DFT results

InSr<sub>3</sub>O (space group Pm-3m), under biaxial strain of +1% in the (001) plane by HSE03 => lowest zone-center optical phonon frequency (negative if imaginary) 79.21 cm^-1
Nb2CSe2 (space group R-3m) by r²SCAN+D3(BJ) (remark: without LO-TO splitting) => highest phonon wavenumber at q = 0 (without LO–TO splitting) 564 cm^-1
CdBr<sub>3</sub> (space group C2) by GW (G₀W₀@HSE06) => calculated electronic band gap 5.1 eV
Ga<sub>2</sub>InBSb<sub>3</sub>P (space group Cm), under biaxial strain of +2% in the (010) plane by HSE06 hybrid DFT => calculated electronic band gap 0.0 eV
AlIn<sub>4</sub>SbP<sub>4</sub> (space group Imm2) by PET-OMAD-S (machine-learned potential) => G<sub>H</sub> 29.52 GPa, VRH-averaged elastic modulus E 76.41 GPa, Γ-point frequency of the computational cell's topmost phonon branch 410.7 cm^-1, In<sub>4</sub>AlSb<sub>5</sub>–In<sub>4</sub>AlP<sub>5</sub> mixing energy (Imm2 endmembers as reference) 25.17 meV atom⁻¹, Poisson's ratio (Hill) 0.294, theoretical Vickers hardness (H<sub>v</sub>, empirical model) 4.457 GPa
InTlS (space group Cmcm), (001) biaxial strain, ε<sub>∥</sub> = -2.4%, ε<sub>⊥</sub> = 0 by r2SCAN meta-GGA => mean NN distance 2.734 Å, minimum distance from S to its nearest neighbors 2.579 Å, maximum distance from S to its first-shell neighbors 2.579 Å
Ti<sub>2</sub>HfN<sub>2</sub> (space group Immm) by DFT-LDA => electronic density of states near the Fermi level (within about 0.2 eV) 0.377 states/eV per atom
HfSiO<sub>4</sub> (hafnium orthosilicate) (space group I4<sub>1</sub>/amd), under biaxial strain of -1% in the (100) plane by DFT (PBEsol) (remark: without LO-TO splitting) => highest phonon wavenumber at q = 0 (without LO–TO splitting) 1031 cm^-1; vs experiment: unstrained HfSiO4 (I41/amd): highest zone-centre phonon = 1022 cm⁻¹ (powder, Raman spectroscopy)
CrB-type tantalum monoboride by AM05 => electronic density of states near the Fermi level (within about 0.2 eV) 0.213 states/eV per atom, mean Fermi velocity ⟨v<sub>F</sub>⟩ 6.543 10⁵ m/s
gamma-Ge3N4 (space group Fd-3m), -2% uniaxial strain along [001] by rMS-RPBEl => ΔE vs. the undeformed cell 2.410 meV atom⁻¹, axial stress under uniaxial loading (tensile positive) -5.271 GPa
wurtzite-derived Zn<sub>2</sub>PN<sub>3</sub> by r²SCAN+D4 => formation energy per atom -0.6 eV per atom
W<sub>3</sub>Ta (space group Immm), under biaxial strain of -2% in the (001) plane by HSE06 hybrid DFT (remark: without LO-TO splitting) => highest phonon wavenumber at q = 0 (without LO–TO splitting) 237 cm^-1
ordered ZrS$_{0.5}$Se$_{0.5}$Te (space group R3m, No. 160) by rVV10 (remark: doubtful: the gap is so narrow that the bands may be inverted) => hole conductivity effective mass (directional harmonic mean) 0.514 m0
HgMgRb<sub>2</sub>F<sub>6</sub> (space group Fm-3m) by DFT (PBEsol) => static relative permittivity 10
CrMo<sub>2</sub>S<sub>2</sub>Se<sub>4</sub> (space group P3m1) by LDA (VWN) (remark: not the ground state; doubtful) => calculated electronic band gap 0.0 eV
NiAs-type magnesium telluride by HSE06 hybrid DFT (remark: doubtful: it includes the strain energy of another functional's geometry) => formation energy per atom -1.0 eV per atom; vs experiment: MgTe (wurtzite (B4), P63mc): formation enthalpy = -208 kJ/mol, or -1.08 eV/atom (298 K)
MoO<sub>3</sub> (molybdic oxide) (space group P6<sub>3</sub>), under biaxial strain of +1.2% in the (10-10) plane by optB88-vdW => calculated electronic band gap 2.4 eV; vs experiment: unstrained MoO3 (orthorhombic alpha-MoO3, Pnma): band gap = 3.2 eV
PdNi<sub>5</sub>Ti<sub>2</sub> (space group C222) by EAM (force field) => mean atomic volume 13 Å³/atom
SrBaO<sub>4</sub> (space group Cmmm) by BEEF-vdW => calculated electronic band gap 3.0 eV
Zr<sub>2</sub>HfN (space group C2), +1% [100] uniaxial strain, lateral dimensions fixed by HSE06 hybrid DFT => calculated electronic band gap 0.0 eV
CuBiOTe (space group P4/nmm), +1.5% uniaxial strain along [100], other dimensions held by HSEsol+SOC => ΔE vs. the undeformed cell 1.875 meV atom⁻¹, axial stress under uniaxial loading (tensile positive) 2.064 GPa
Mo<sub>3</sub>Nb<sub>2</sub>Ti (space group Cmmm) by r²SCAN+D3(BJ)+SOC => electronic density of states near the Fermi level (within about 0.2 eV) 0.851 states/eV per atom
FrCsPb$_2$F$_6$ (space group Fm-3m) by HSE06 hybrid DFT => a 9.755 Å, mass per unit volume 6.328 g/cc, mean NN distance 2.641 Å, minimum distance from Pb to its nearest neighbors 2.439 Å, maximum distance from Pb to its first-shell neighbors 2.439 Å
AlGaInP<sub>3</sub> (space group Pmm2) by r2SCAN meta-GGA => lowest zone-center optical phonon frequency (negative if imaginary) 59.62 cm^-1, isotropic average of the lattice thermal conductivity tensor at room temperature 31.79 W m-1 K-1, isotopically pure lattice thermal conductivity κ<sub>pure</sub> at room temperature, averaged over x, y and z 32.09 W m-1 K-1
AsTe (space group I4/mmm) by rVV10 (remark: without LO-TO splitting) => highest phonon wavenumber at q = 0 (without LO–TO splitting) 204 cm^-1
NaLuSSe (space group R-3m) by r2SCAN meta-GGA => electron effective mass m* 0.79 m0
Cd<sub>5</sub>Sr (space group P6/mmm) by SOGGA11 (remark: doubtful: it relaxed to a cell whose proportions differ from the given one's by over 8%) => formation energy per atom -0.2 eV per atom
InAlF<sub>4</sub> (space group C2/c) by r2SCAN meta-GGA (remark: without LO-TO splitting) => highest phonon wavenumber at q = 0 (without LO–TO splitting) 633 cm^-1
Au<sub>2</sub>K<sub>3</sub>CsSb<sub>2</sub> (space group Pm), in the unit cell of CsK<sub>3</sub>Au<sub>2</sub>As<sub>2</sub> by r2SCAN meta-GGA => mean NN distance 3.038 Å, average distance from the Sb site to its 2 nearest neighbors 2.641 Å
Bi<sub>2</sub>BaO<sub>4</sub> (space group C2/m) by rVV10 (remark: without LO-TO splitting) => highest phonon wavenumber at q = 0 (without LO–TO splitting) 614 cm^-1
AlGa<sub>2</sub>InSb<sub>4</sub> (space group Amm2) by DFT-LDA => mean atomic volume 30 Å³/atom
Al<sub>4</sub>Au<sub>4</sub>Sc<sub>2</sub>YLa (space group C2/m) by HSE06 hybrid DFT => formation energy per atom -0.8 eV per atom